Crystal & Space group & Functional & Result & experimental value \\
\hline
Ba$_{3}$Zn$_{3}$N$_{4}$ & C2/m & r2SCAN & V/N 18.5 Å^3/atom & - \\
La$_{2}$Mo$_{2}$N$_{5}$ & P4/mmm & r2SCAN & magnetization M 0.00 μ_B/atom & - \\
VO(AsO4) & Cc & r2SCAN & magnetization M 0.00 μ_B/atom & - \\
SrCoN & I4/mmm & r2SCAN & shear modulus μ 32 GPa; elastic modulus (E) 83 GPa & - \\
CaCdSe2 & Pmn21 & r2SCAN & formation energy per atom -1.53 eV per atom & - \\
AgScS2 & C2 & AFQMC on cohesion (against r2SCAN) & AFQMC correction to E$_{coh}$ -0.01 eV per atom & - \\
LaCu$_{2}$ & I4$_{1}$/amd & r2SCAN & V/N 20.9 Å^3/atom & LaCu2 (P6/mmm): volume 20.76 Å³/atom (diffraction) \\
FeNi2 & Cmmm & r2SCAN & formation energy per atom -0.11 eV per atom & - \\